DFT results

compound; symmetry; case; theory; remark; calculated minimum direct energy gap [eV]; expt.
Pb4(BO3)2(SO4); P21/c; on the r2SCAN structure; G0W0@r²SCAN; -; 5.15; band gap 4.03 eV (monoclinic)
Er2CdS4; Fd-3m; on the r2SCAN structure; G0W0@PBE; 4f levels left out; 2.42; band gap 1.8 eV (spinel)
B20 GeRu; P2₁3, No. 198; -; vdW-DF2; -; 0.08; band gap 0.15 eV (B20 cubic, ceramic, electrical resistivity)
Ag₇P₃PbS₁₂; P2₁/c, No. 14; r2SCAN-optimized structure; LC-ωPBE; -; 7.44; -
monoclinic LaO₄V; -; -; r²SCAN; -; 4.02; -
F₂S₃SnSr₂; Pnma, No. 62; r2SCAN-optimized structure; r²SCANh; -; 3.18; -
chalcopyrite InLiTe₂; -; structure relaxed with r2SCAN+rVV10; PBE0; -; 2.95; band gap 1.46 eV (chalcopyrite)
AlBr₃; P2₁/c, No. 14; -; B3LYP; it relaxed far from the starting structure; 6.27; -